Calculations on Al1 Bi2 Cr1 O6 (R3) with r2SCAN meta-GGA yield an electron effective mass of 0.46 mₑ.
With r2SCAN meta-GGA, we obtain for Hg3 Mg1 S5 Se1 Zn2 (Cm) a directionally averaged hole effective mass (harmonic mean) of 0.281 mₑ, a highest Gamma-point phonon wavenumber of the calculated cell of 352.8 cm⁻¹ and a MgZn<sub>5</sub>S<sub>5</sub>Se–MgHg<sub>5</sub>S<sub>5</sub>Se mixing energy (Cm endmembers as reference) of 8.668 meV/atom.
Calculations on Ag1 As4 Ba4 Li3 (Imm2) with r2SCAN meta-GGA yield a frequency of the lowest Γ-point optical mode (negative values denote imaginary frequencies) of 64.31 cm⁻¹.
Calculations on Ba2 Bi1 La1 O6 (C2/m) (-3% [010] uniaxial strain) with PET-OMAD-S+D3(BJ) (machine-learned potential) (remark: without LO-TO splitting) yield a maximum zone-center phonon frequency (no LO-TO splitting) of 627 cm⁻¹.
With TPSS, we obtain for cubic strontium fluoride (+3% [001]/[110] shear strain) a computed E<sub>g</sub> of 7.55 eV.
Calculations on B2 Ba1 O3 S3 Zr1 (P1) with HSE06 hybrid DFT yield a V/N of 17.9 Å3/atom.
With r2SCAN meta-GGA, we obtain for W1 Zr5 (C2/m) a frequency of the lowest Γ-point optical mode (negative values denote imaginary frequencies) of -41.29 cm⁻¹.
Experimentally, BaTe (Fm-3m) has a volume of 42.62 Å³/atom (diffraction). With HSE06 hybrid DFT, we obtain for CsCl-type barium telluride a V/N of 37.7 Å3/atom.
Calculations on Ni1 O4 Sr3 (R-3c) with HSE06 hybrid DFT yield a V/N of 15.5 Å3/atom.
Calculations on As1 Bi1 Pb2 Sb2 Zn2 (P1) with r2SCAN+rVV10 yield a computed E<sub>g</sub> of 0.00 eV.
Calculations on C1 Ge5 (P-6m2) with GFN1-xTB (tight binding) yield a DOS near E<sub>F</sub> (about ±0.4 eV) of 0.168 states/eV per atom.
Calculations on Al1 Cu1 Te4 Zn2 (I-42m) with PBEsol+U yield a directionally averaged hole effective mass (harmonic mean) of 0.293 mₑ.
Calculations on Al1 Ga4 P4 Sb1 (R3m) with r2SCAN meta-GGA yield a V/N of 21.9 Å3/atom.
Calculations on C1 N1 V1 W3 (Imm2) with MS-PBEl yield a DOS near E<sub>F</sub> (about ±0.2 eV) of 0.383 states/eV per atom.
With GFN1-xTB (tight binding), we obtain for β-gallium oxide (-2% [010] uniaxial strain) a strain energy of 2.429 meV/atom and a σ (uniaxial, tension positive) of -3.445 GPa.
Calculations on Cu1 Ga1 Te4 Zn2 (I-42m) (+1.6% isotropic strain within the (100) plane) with MACE-MPA-0 (machine-learned potential) yield a frequency of the lowest Γ-point optical mode (negative values denote imaginary frequencies) of 55.42 cm⁻¹.